[HSE06+D3(BJ)] TaHf3S6TeSe [Cm]: density of states within about 0.4 eV of the Fermi level = 0.281 states/eV per atom, energy of mixing from Hf3TaS6Se2 and Hf3TaS6Te2 in the C2/m structure = 2.817 meV/atom
[r2SCAN meta-GGA] AuCaSi [P-6m2], in the unit cell of SrAuSi: resistivity from phonons at 300 K (in the basal plane) = 15.14 μΩ cm, resistivity from phonons at 300 K (along c) = 61.73 μΩ cm, electron-phonon coupling constant λ = 0.484, electrons' mean free path at 300 K = 7.394 nm
[MS2] PtRh2Mo3 [P3m1]: formation energy = 0.0 eV per atom
[rev-vdW-DF2] Mo3RuCN [Imm2], in the unit cell of TiMo3CN: calculated band gap = 0.0 eV
[rVV10] V2S5 [P21/m], +1% biaxial strain in the (001) plane, other dimensions held: energy relative to the unstrained cell = 1.437 meV/atom, mean in-plane stress, positive in tension = 1.090 GPa
[rVV10] InYS3 [Cmc2_1], in the unit cell of ScInS3: lowest optical phonon at the zone centre (negative if imaginary) = 34.63 cm⁻¹
[DD-PBE0] β-GaS, +3% uniaxial strain parallel to [11-20]: calculated smallest direct gap = 2.533 eV [lab value: unstrained GaS (P63/mmc): smallest direct gap 3.05 eV]
[HSE06 hybrid DFT] HgNaSbTe4 [I-4]: volume = 41 Å³ per atom
[r2SCAN meta-GGA] WRu2Pt [P4/mmm]: resistivity at 300 K = 11 μΩ cm
[r2SCAN meta-GGA] GaBiF6 [R-3], -0.5% equibiaxial strain in (11-20): energy relative to the unstrained cell = 0.157 meV/atom, mean in-plane stress, positive in tension = -0.331 GPa
[r2SCAN meta-GGA] ZnZr2C [R-3m]: volume = 17 Å³ per atom
[SCAN+rVV10] Al2Ti5 [C2/m]: formation energy = -0.3 eV per atom
[DFT (PBEsol)] Zr2Lu3YP6 [Amm2], -1.5% equibiaxial strain in (010) (remark: without LO-TO splitting): highest zone-center phonon frequency = 377 cm⁻¹
[vdW-DF-C09] LiNaK2SSe [Pmm2], -1% equibiaxial strain in (100): calculated band gap = 2.6 eV
[DFT-LDA] CuPdSb2 [P-3m1]: density of states within about 0.2 eV of the Fermi level = 0.395 states/eV per atom, mean Fermi velocity = 7.759 10⁵ m/s
[CAM-B3LYP] Ga3Al2BAs6 [P3m1], +1.6% biaxial strain in the (0001) plane, other dimensions held: calculated band gap = 3.2 eV
[HSE06 hybrid DFT] GaCu2TiLa [I-4m2]: bulk modulus = 86 GPa
[HSE06+D3(BJ)] Sn3Se2Te4 [P-3m1]: density of states within about 0.2 eV of the Fermi level = 0.446 states/eV per atom
[r2SCAN meta-GGA] NiZr3 [P4/mmm]: volume = 20 Å³ per atom
[HSE06 hybrid DFT] hexagonal BN, +4.5% [1-100]/[0001] shear strain: calculated smallest direct gap = 5.814 eV [lab value: BN (hexagonal (h-BN), P63/mmc): smallest direct gap 6.45 eV (film, doped, 300 K, photocurrent excitation spectroscopy)]
[DFT (PBEsol)] CsHF [C2/m]: calculated smallest direct gap = 5.648 eV
[HSE06 hybrid DFT] AgPtNb6 [Pm-3] (remark: doubtful: it includes the strain energy of another functional's geometry): formation energy = -0.1 eV per atom
[r2SCAN meta-GGA] B3N2As [I-4m2], -2.4% uniaxial strain parallel to [001]: lattice constant a = 2.861 Å, lattice constant c = 11.86 Å, density = 4.633 g/cm³, mean distance to the nearest neighbour = 1.700 Å, shortest distance from N to its first shell of neighbours = 1.651 Å, longest distance from N to its first shell of neighbours = 1.656 Å
[DFT-LDA] K2NaSbO4 [I-4] (remark: doubtful: it relaxed to a cell whose proportions differ from the given one's by over 8%): formation energy = -1.8 eV per atom